At the BEEF-vdW level, tetragonal Be3PtIr3Os [P4mm, tetragonal] shows a calculated density of 17.10 g/cc and a density of states at the Fermi level of 0.32 per eV per atom. According to r²SCAN, tetragonal GaCuNi [P4mm, tetragonal] has an E_f of -0.19 eV per atom. According to r²SCAN+D4, orthorhombic GeIBr [Pmmn, orthorhombic] has a conduction-band density of states effective mass of 2.49 mₑ, a smallest splitting between the lowest and next conduction bands near the conduction band minimum of 0.00 eV, a lightest principal electron mass of 0.07 mₑ, a m*e along the heaviest axis of 13.39 mₑ, an interband spacing to the next-higher band at the electron band edge of 0.00 eV and a hole density-of-states effective mass of 1.41 mₑ. According to anisotropic Eliashberg theory in PBEsol, tetragonal BeTcZrLu [P4mm, tetragonal] has a Tc (aniso. Eliashberg) of 1.4 K. According to GGA-PBE, rhombohedral InTi2HfB2 [R3m, rhombohedral] has an E_f of -0.56 eV per atom. According to HSE06, Sr2GaSbO6 [I4/m] has a theoretical direct gap Eg^dir of 3.31 eV and a calculated density of 6.32 g/cc. When it is measured, the density is 6.22 g/cm³ (tetragonal). At the r²SCAN+rVV10 level, tetragonal Ca5Sb2O2 [P4/mmm, tetragonal] shows an average effective mass of the heavier carrier of 0.32 mₑ. At the r²SCAN, at 300 K with vibrations level, tetragonal Ga2Pt2Dy [P4/nmm, tetragonal] shows a phonon-corrected volume V at 300 K from the r2SCAN meta-GGA of 18.35 Å3/atom. According to r²SCAN, KVF6 [R-3] has an E_f of -3.09 eV per atom. At the HSE06 level, trigonal Mo2TeSe3 [P3m1, trigonal] shows a theoretical band-gap energy of 1.16 eV. Experimentally, Mo2TeSe3 (alloy, P63/mmc) has an optical gap of 1.42 eV (1 layer, photoluminescence peak). According to r²SCAN, tetragonal NiYCaH5 [I4mm, tetragonal] has a theoretical band-gap energy of 0.00 eV. At the r²SCAN+rVV10 level, NaCl-type PrP (remark: 4f moments left out) shows a net magnetization of 0.00 μB per atom.